Calculated properties

Compound, Space group, System, Theory, Remark, Result, measured
LiCaAlF6, P312, "(11-20)-oriented surface, 5.0 Å film", PBE0@PBE, -, computed smallest valence-to-conduction band gap at the same k-point 9.129 eV, "bulk LiCaAlF6 (P-31c): band gap = 12.65 eV (single crystal, synchrotron VUV reflection and luminescence excitation spectra)"
NaV3O8, P21/m, "Hf dopant on a vanadium site (5-fold site), 8.33% Hf", DFT-PBEsol, -, total spin moment per cell 1 μB; maximum site-projected spin moment 0.380 μB, -
ZrSe3, P21/m, "sheet, 2 layers", r2SCAN+rVV10, -, EA 5.0 eV, -
AgInTe2, I-42d, -, PET-OMat-S (machine-learned potential), -, single-crystal elastic constant C44 17.84 GPa; Poisson's ratio (Voigt–Reuss–Hill average) 0.344; longitudinal sound speed in the polycrystalline material 3.041 km/s; transverse elastic wave velocity in the polycrystal 1.484 km/s; θD from elastic constants 151.6 K, "longitudinal speed of sound = 3.159 km/s (diamond-like, ceramic, ultrasonic resonance interference), transverse speed of sound = 1.504 km/s (polycrystal, 295 K, ultrasonic pulse-echo), Debye temperature = 156 K (chalcopyrite, calorimetric, 0 K value, low-temperature specific heat)"
SrCaSn2O6, Fm-3m, -, WC, -, CBM effective mass 0.18 m₀, -
ordered In0.25Ga0.75Se, Cm, -, HSE06@PBE, -, computed smallest valence-to-conduction band gap at the same k-point 1.221 eV, -
rhombohedral Sb, -, -, PW91, doubtful, DOS near EF (about ±0.2 eV) 0.063 states/eV per atom, -
LiSbTe2, P-421m, -, DFT-PBEsol, -, lowest optical-branch frequency at the BZ center (negative for an imaginary mode) -26.14 cm⁻¹, -
PtNiGeSi, P21/m, "(010)-oriented surface, 7.0 Å film", PET-OMat-S (machine-learned potential), -, surface energy 1.3 J/m², -
TiNiSi2, P4/mmm, "Zr dopant on a Ti site, 25% Zr", DFT-PBEsol, -, DOS near EF (about ±0.4 eV) 0.484 states/eV per atom, -
Ti2TaNbRu4, R-3m, "W dopant on a Nb site, 1 in 4", DFT (LDA), doubtful: it includes the strain energy of another functional's geometry, substitution energy E_sub 1.1 eV, -
Ta2Nb2PN3, C2, -, DFT-PBEsol, -, TaNbP2–TaNbN2 mixing energy (Imm2 endmembers as reference) 261.4 meV per atom, -
TiSi2, -, "film, in (100) orientation,, about 7 Å thick, with Zr for the outermost Ti", DFT-PBEsol, -, computed bandgap energy 0.0 eV, -
TiO2(B), -, "(001)-oriented surface, 12.7 Å film", DFT-PBEsol, -, EA 4.7 eV, "TiO2 (rutile, P42/mnm): electron affinity = 4 eV (single crystal, vacuum-reduced n-type, derived using Au work function 4.9 eV, Au Schottky barrier height)"
CoCuSi4, R-3m, "Ag dopant on a Cu site, 1 in 4", DFT-PBE, -, DOS near EF (about ±0.4 eV) 0.291 states/eV per atom, -
ZrGeO4, I41/a, "(001) surface, 10.5 Å film", DFT-PBEsol, -, valence band maximum below the vacuum level 7.5 eV, -